Gd2WO6 in P212121; r2SCAN (remark: without LO-TO splitting); top optical phonon 834 cm⁻¹
β-CrO(OH) in Pmn2_1; r2SCAN+U (remark: without LO-TO splitting); top optical phonon 2438 cm⁻¹
baddeleyite-type TiO2 in P2_1/c; HSE06 (remark: without LO-TO splitting); top optical phonon 813 cm⁻¹ [measured: TiO2 (rutile, P42/mnm): highest zone-centre phonon 826 cm⁻¹ (B2g, highest Raman-active mode)]
rhombohedral K3TaSeS3 in R3m; r2SCAN+rVV10 (remark: without LO-TO splitting); top optical phonon 431 cm⁻¹
trigonal LiCr(TeO3)2 in P3; r2SCAN+U (remark: without LO-TO splitting); top optical phonon 844 cm⁻¹
Zn2Ti3O8 in R32; r2SCANh (remark: without LO-TO splitting); top optical phonon 735 cm⁻¹
alpha-WO3 in P4/ncc; r2SCAN+U (remark: without LO-TO splitting); top optical phonon 1079 cm⁻¹
W3Mo2Te6S4 in P1; r2SCAN (remark: without LO-TO splitting); top optical phonon 397 cm⁻¹
cubic Na4Ca(CN2)3 in Im-3m; r2SCAN (remark: without LO-TO splitting); top optical phonon 2059 cm⁻¹
rhombohedral MoTeO6 in R-3; HSE06 (remark: without LO-TO splitting); top optical phonon 991 cm⁻¹
wurtzite MgO; r2SCAN (remark: without LO-TO splitting); top optical phonon 540 cm⁻¹ [measured: MgO (rocksalt, Fm-3m): highest zone-centre phonon 396.5 cm⁻¹ (single crystal, 295 K, infrared reflectance)]
monoclinic SbBO3 in Pc; HSE06 (remark: without LO-TO splitting); top optical phonon 1417 cm⁻¹
monoclinic WMoO6 in P2_1/c; r2SCAN (remark: without LO-TO splitting); top optical phonon 1050 cm⁻¹
trigonal NiTa2O6 in P321; r2SCAN+U (remark: without LO-TO splitting); top optical phonon 872 cm⁻¹
cubic RuSi in F-43m; HSE06+D3 (remark: without LO-TO splitting); top optical phonon 436 cm⁻¹
rhombohedral NaScTi2O6 in R3; PBE0 (remark: without LO-TO splitting); top optical phonon 786 cm⁻¹
monoclinic BeGaAlTiO6 in Cm; PBEsol (remark: without LO-TO splitting); top optical phonon 862 cm⁻¹
beta-SrCN2 in R-3m; r2SCANh (remark: without LO-TO splitting); top optical phonon 2059 cm⁻¹
trigonal NaLi7Zn4Se4S4 in P3m1; r2SCAN (remark: without LO-TO splitting); top optical phonon 452 cm⁻¹
monoclinic Cs3Nb2SbO6F6 in P2/c; r2SCAN (remark: without LO-TO splitting); top optical phonon 916 cm⁻¹
orthorhombic FeAlF5 in Immm; r2SCAN+U (remark: without LO-TO splitting); top optical phonon 708 cm⁻¹
Li4WO5 in I4; r2SCAN+U (remark: without LO-TO splitting); top optical phonon 801 cm⁻¹
Ga2Se5 in I4/m; r2SCANh (remark: without LO-TO splitting); top optical phonon 295 cm⁻¹
tetragonal Si7Se12S2 in I-4; HSE06 (remark: without LO-TO splitting); top optical phonon 539 cm⁻¹
GaAs; r2SCAN (remark: without LO-TO splitting); top optical phonon 265 cm⁻¹ [measured: highest zone-centre phonon 267.5 cm⁻¹ (zone-centre TO phonon)]
orthorhombic BaCdGeS4 in Fdd2; r2SCAN+rVV10 (remark: without LO-TO splitting); top optical phonon 417 cm⁻¹
chalcopyrite CdSiAs2 in I-42d; HSEsol (remark: without LO-TO splitting); top optical phonon 403 cm⁻¹
triclinic Na4Cu2TiGeO8 in P-1; r2SCAN+U (remark: without LO-TO splitting); top optical phonon 643 cm⁻¹
Na2LiBe2F7 in P-421m; r2SCAN (remark: without LO-TO splitting); top optical phonon 929 cm⁻¹
GeSi2O6 in C2/c; r2SCAN (remark: without LO-TO splitting); top optical phonon 1129 cm⁻¹
triclinic MnSi3P5 in P1; r2SCAN (remark: without LO-TO splitting); top optical phonon 525 cm⁻¹
monoclinic CuTiF6 in P2/c; r2SCAN+U+rVV10 (remark: without LO-TO splitting); top optical phonon 660 cm⁻¹